{"compound": "trigonal MnFe2Ni9", "space_group": "P-3m1", "system": "(0001) in-plane biaxial strain of +1.5%", "method": "DFT (PBEsol)", "lattice parameter along the a axis [Å]": 5.016, "c-axis lattice parameter [Å]": 6.006, "calculated density [g/cc]": 8.816, "average distance from each atom to its closest neighbor [Å]": 2.461, "shortest Fe–neighbor distance in the first coordination shell [Å]": 2.462, "maximum first-shell bond length around iron [Å]": 2.508}
{"compound": "trigonal CaCdSnH2", "space_group": "P3m1", "system": "at the lattice parameters of SrCdSnH2", "method": "DFT (PBE)", "average DOS within approximately ±0.2 eV of the Fermi level [states/eV per atom]": 0.048}
{"compound": "cubic Ir3Ge7", "space_group": "Im-3m", "system": "uniaxially strained by -1% along [001]", "method": "r2SCAN meta-GGA", "atomic volume [A^3/atom]": 16.4}
{"compound": "2H beta-GaSe", "method": "DFT-LDA", "C33 [GPa]": 50.76, "C44 [GPa]": 12.41, "Poisson's ratio (Voigt–Reuss–Hill average)": 0.261}
{"compound": "tetragonal RbH8InN4", "space_group": "P4/n", "method": "DFT (PBEsol)", "average electron effective mass [m_e]": 0.41}
{"compound": "cubic LiYCu4", "space_group": "F-43m", "method": "DFT-LDA", "atomic volume [A^3/atom]": 13.9}
{"compound": "tetragonal Hf2Si2SeS", "space_group": "P4mm", "system": "uniaxial [001] strain of +1.5%, laterally clamped", "method": "DFT (PBE)", "remark": "without LO-TO splitting", "highest phonon wavenumber at q = 0 (without LO–TO splitting) [cm^-1]": 346}
{"compound": "rhombohedral GeSi7", "space_group": "R3", "system": "(0001)-plane biaxial strain: +2.4%, cell clamped out of plane", "method": "DFT (PBEsol)", "average distance from each atom to its closest neighbor [Å]": 2.363, "shortest Si–neighbor distance in the first coordination shell [Å]": 2.347, "maximum first-shell bond length around silicon [Å]": 2.471}
{"compound": "tetragonal PbVO3", "method": "r2SCAN+rVV10", "highest spin moment of any atom [μ_B]": 1.005}
{"compound": "2H-WSe2", "system": "(0001) in-plane biaxial strain of -3%", "method": "PBE+D3(BJ)", "strain along the (0001) plane normal [%]": 1.208}
{"compound": "TiFeO3", "space_group": "R3c", "system": "+1.5% biaxial strain in the (0001) plane", "experimental value": "unstrained TiFeO3 (ilmenite, R-3): ordered moment 4 μB (for Fe)", "method": "DFT (PBEsol)", "highest spin moment of any atom [μ_B]": 3.607, "E(ε) − E(0) [meV atom⁻¹]": 4.419, "average in-plane normal stress (+ tensile, − compressive) [GPa]": 4.826}
{"compound": "trigonal CoInCu", "space_group": "P3m1", "method": "MACE-MPA-0 (machine-learned potential)", "bulk modulus B0 [GPa]": 98}
{"compound": "In5Al3N8", "space_group": "P3m1", "method": "HSE06@PBE", "calculated minimum direct band gap [eV]": 1.527}
{"compound": "rutile HfO2", "space_group": "P42/mnm", "system": "at 9 GPa", "experimental value": "HfO2 (P21/c) at ambient pressure: volume 11.53 Å³/atom (diffraction)", "method": "DFT (PBEsol)", "atomic volume [A^3/atom]": 12.0}
{"compound": "W2Se3S", "system": "sheet", "method": "r2SCAN meta-GGA", "remark": "doubtful", "ionization potential (IP) [eV]": 5.63}
{"compound": "monoclinic WMo3S8", "space_group": "Cm", "system": "uniaxially strained by +1.5% along [001]", "method": "PBE+D3(BJ)", "lattice parameter along the a axis [Å]": 24.02, "unit cell dimension b [Å]": 3.144, "c-axis lattice parameter [Å]": 5.546, "calculated density [g/cc]": 5.788, "average distance from each atom to its closest neighbor [Å]": 2.401, "shortest S–neighbor distance in the first coordination shell [Å]": 2.399}
{"compound": "ScSnSbS4", "system": "sheet", "method": "DFT (PBEsol)", "average distance from each atom to its closest neighbor [Å]": 2.658, "z_max − z_min of the atomic positions [Å]": 9.546, "lattice parameter along the a axis [Å]": 3.840, "average distance from the S site to the atoms in its nearest-neighbour shell [Å]": 2.737}
{"compound": "monoclinic TaMnPb2Si2", "space_group": "C2/m", "method": "r2SCAN meta-GGA", "magnetic moment per atom [μB per atom]": 0.61}
{"compound": "WSSe", "system": "sheet, biaxial in-plane strain ε = +1.6%", "method": "DFT-LDA", "remark": "doubtful", "ionization potential (IP) [eV]": 6.04}
{"compound": "trigonal Ti2HfCN2", "space_group": "P3m1", "method": "PET-OMAD-S (machine-learned potential)", "C44 [GPa]": 191.2}
{"compound": "trigonal LiVOS", "space_group": "P3m1", "method": "HSE06 hybrid DFT", "calculated E_gap [eV]": 0.00}
{"compound": "rhombohedral YZrS2", "space_group": "R-3m", "method": "WC", "average DOS within approximately ±0.2 eV of the Fermi level [states/eV per atom]": 0.483, "⟨vF⟩ [10⁵ m/s]": 7.183}
{"compound": "delta1-MoN", "system": "(0001) in-plane biaxial strain of +1.6%", "experimental value": "unstrained MoN (P63mc): volume 10.01 Å³/atom (diffraction)", "method": "DFT (PBEsol)", "atomic volume [A^3/atom]": 10.1}
{"compound": "Bi3SbTe6", "system": "sheet, biaxial in-plane strain ε = +1.2%", "method": "HSE06 hybrid DFT", "ionization potential (IP) [eV]": 5.60}
{"compound": "alpha-MgSO4", "system": "(001) in-plane biaxial strain of -0.5%", "experimental value": "MgSO4 (Cmcm): a = 5.169, b = 7.868, c = 6.467 Å (4 K, diffraction, on the paper's own axes); unstrained MgSO4 (orthorhombic, Cmcm): density 2.96 g/cm³", "method": "r2SCAN meta-GGA", "lattice parameter along the a axis [Å]": 5.146, "unit cell dimension b [Å]": 7.836, "c-axis lattice parameter [Å]": 6.450, "calculated density [g/cc]": 3.074, "average distance from each atom to its closest neighbor [Å]": 1.556, "shortest Mg–neighbor distance in the first coordination shell [Å]": 1.999}
{"compound": "rhombohedral LuAl2GaO6", "space_group": "R3", "method": "PBE+D3(BJ)", "hole conductivity effective mass (directional harmonic mean) [m_e]": 1.942}
{"compound": "trigonal GaB5N5As", "space_group": "P3m1", "method": "GFN1-xTB (tight binding)", "atomic volume [A^3/atom]": 9.5}
{"compound": "nitratine (NaNO3)", "space_group": "R-3c", "system": "at 8 GPa", "experimental value": "NaNO3 (R-3c) at ambient pressure: volume 12.48 Å³/atom (293 K, diffraction)", "method": "DFT-LDA", "atomic volume [A^3/atom]": 9.7}
{"compound": "monoclinic Ge2Bi2SeTe4", "space_group": "Cm", "system": "(001) in-plane biaxial strain of +2%", "method": "WC", "remark": "doubtful: the k-points may have missed a band edge, or a crossing of bands", "calculated E_gap [eV]": 0.16}
{"compound": "monoclinic Y6ScAlN8", "space_group": "C2/m", "system": "uniaxially strained by -2% along [001]", "method": "DFT (PBEsol)", "lattice parameter along the a axis [Å]": 21.90, "unit cell dimension b [Å]": 3.361, "c-axis lattice parameter [Å]": 5.700, "calculated density [g/cc]": 5.702, "average distance from each atom to its closest neighbor [Å]": 2.320, "shortest Al–neighbor distance in the first coordination shell [Å]": 2.222}
{"compound": "orthorhombic AlBN2", "space_group": "Pmmn", "method": "LAK", "calculated E_gap [eV]": 4.33}
{"compound": "trigonal HfZrS3Se", "space_group": "P3m1", "system": "uniaxially strained by +1% along [0001]", "method": "GW (G₀W₀@PBE)", "calculated E_gap [eV]": 1.08}